Calculated properties

Task: estimate the r2SCAN result for BiPS4 [Cmcm].
Answer: calculated band-gap energy 1.51 eV

Q: What does PBE give for hexagonal Rb3Sb [P63/mmc] (remark: doubtful: the gap is so narrow that the bands may be crossed or inverted)?
A: The calculated band-gap energy is 0.09 eV.
In the lab, Rb3Sb (cubic) shows a band gap of 1.0 eV (p-type photocathode).

Task: estimate the PBE result for CdZnGa4O8 [C2/m] (-1% biaxial strain in the (001) plane).
Answer: calculated band-gap energy 0.80 eV

Q: What does LDA give for Be2TaVGa2 [P-6m2]?
A: The calculated band-gap energy is 0.00 eV.

Q: What does B3LYP give for Ba2ScTaO6 [Pmm2] (+3% uniaxial strain along [100])?
A: The calculated band-gap energy is 2.84 eV.
As measured, unstrained Ba2ScTaO6 (Fm-3m) has a band gap of 4.66 eV (powder, diffuse reflectance).

Task: estimate the SCAN result for AgCuIn [#107].
Answer: calculated band-gap energy 0.00 eV

Task: estimate the HSE06@PBE result for Ag5Cl3I2 [Immm] (+1% biaxial strain in the (001) plane).
Answer: calculated band-gap energy 1.87 eV

Task: estimate the PBE0@PBE result for K2TaNbO6 [R3m] (+0.75% biaxial strain in the (0001) plane).
Answer: calculated band-gap energy 4.83 eV
Experimentally, unstrained KTa0.5Nb0.5O3 (alloy) has a band gap of 3.6 eV.

Task: estimate the PBE0 result for MnPS3 [#12] (+2.25% [010] uniaxial strain, lateral dimensions fixed).
Answer: calculated band-gap energy 3.71 eV
Measurements on unstrained MnPS3 (C2/m) find a band gap of 3.0 eV.

Q: What does GW (G0W0 from PBEsol) give for SnSiO4 [#65] (ε_biax = -3% in the (001) plane, all other strains zero)?
A: The calculated band-gap energy is 5.16 eV.

Task: estimate the PBE result for TaNb3N4 [#166] (pressurized to 8 GPa).
Answer: calculated band-gap energy 0.00 eV

Task: estimate the PBEsol+D3 result for alpha-MgCl2 [#166] (ε_biax = +3% in the (0001) plane, all other strains zero).
Answer: calculated band-gap energy 5.04 eV
Measurements on unstrained MgCl2 (R-3m) find a band gap of 9.2 eV.

Task: estimate the RPBE result for TaMoS4 [#187].
Answer: calculated band-gap energy 0.00 eV

Task: estimate the rSCAN result for Pt [Fm-3m].
Answer: calculated band-gap energy 0.00 eV
In experiments on it, the band gap is 0 eV (a metal, no gap).

Task: estimate the r2SCAN result for In6PAs3Sb2 [P3m1].
Answer: calculated band-gap energy 0.00 eV

Task: estimate the PBEsol result for a sheet of CoPS4.
Answer: calculated band-gap energy 0.77 eV